With optPBE-vdW, we obtain for Ni8Al (space group I4/mmm) a net magnetic moment of 0.30 μB per atom.

Calculations on a substitutional Ag impurity at the Ir site in Cu3Au-type TaIr3 (1 out of 24) with HSE06 yield a density of states within about 0.4 eV of the Fermi level of 0.266 states/eV per atom.

Calculations on the (100) surface of Cs2AgBiCl6 (space group I4/m) (11.3 Å film) with r²SCAN yield a theoretical band gap of 1.80 eV. When bulk Cs2AgBiCl6 (cubic double perovskite, Fm-3m) is measured, the band gap is 2.77 eV (powder, optical absorption).

With HLE16, we obtain for SrLa2SnO6 (space group R3) (remark: doubtful) a hole mass (harmonic mean over directions) of 4.609 m_e.

With r2SCAN+D3(BJ), we obtain for an atomically thin sheet of ordered Hf0.5Zr0.5SSe (space group Cm) (3-layer stack) (remark: doubtful) an ionization potential of 6.13 eV.

With r²SCAN, we obtain for a substitutional Cd impurity at the Zn site in BeZn3Te4 (space group P-43m) (1 out of 12) a lattice constant a of 6.028 Å, a mean distance from the doped site to its 4 nearest neighbours of 2.787 Å and a change in volume per atom of 1.387 %.

With LDA, we obtain for MgLaCu (space group P-62m) a density of states within about 0.2 eV of the Fermi level of 0.929 states/eV per atom.

Calculations on Cs2NaWF6 (space group Fm-3m) with r2SCAN+D3(BJ) (remark: doubtful: the average over energy may be far from the value at the Fermi level itself, and can even change the other way) yield a density of states within about 0.4 eV of the Fermi level of 0.837 states/eV per atom.